First-principles data

BaNbP2 [R-3m] by LAK (remark: doubtful: it includes the strain energy of another functional's geometry) -> E_f -0.85 eV/atom
Ne [Fm-3m, #225] by mTASK (remark: doubtful) -> orientationally averaged effective hole mass (harmonic average) 7.828 m0
IrCsS2 [R3m, #160] by DFT-PBEsol -> stiffness matrix element C13 40.74 GPa, stiffness matrix element C33 109.8 GPa, stiffness matrix element C44 32.03 GPa, ν_VRH 0.271, polycrystalline longitudinal sound velocity 4.239 km/s, S-wave velocity of the polycrystalline material 2.376 km/s
MnCoPd2Ni8 [P-1], +0.8% biaxial strain in the (001) plane by DFT-PBEsol -> net magnetic moment μ 0.90 μB/atom
C10H10Cl4N2Pt [C2/m] by r2SCAN+D3(BJ) -> V/N 11.4 Å³/atom [measured: volume 11.74 Å³/atom (173 K, diffraction)]
NiRh7Pd2 [C2] by DFT-PBEsol -> unit cell dimension a 4.616 Å, b-axis length 13.36 Å, lattice parameter c 4.617 Å, volumetric mass density 12.26 g/cm3, average nearest-neighbor distance 2.617 Å, cell angle beta (conventional cell) 109.3 °
InS [P63/mmc] by HSE06+D3(BJ) -> electron effective mass 0.18 m0 [measured: InS (orthorhombic, Pnnm): electron mass 0.4 m_e]
PF5 [P4/n, #85] by r2SCAN+D3(BJ) -> V/N 12.1 Å³/atom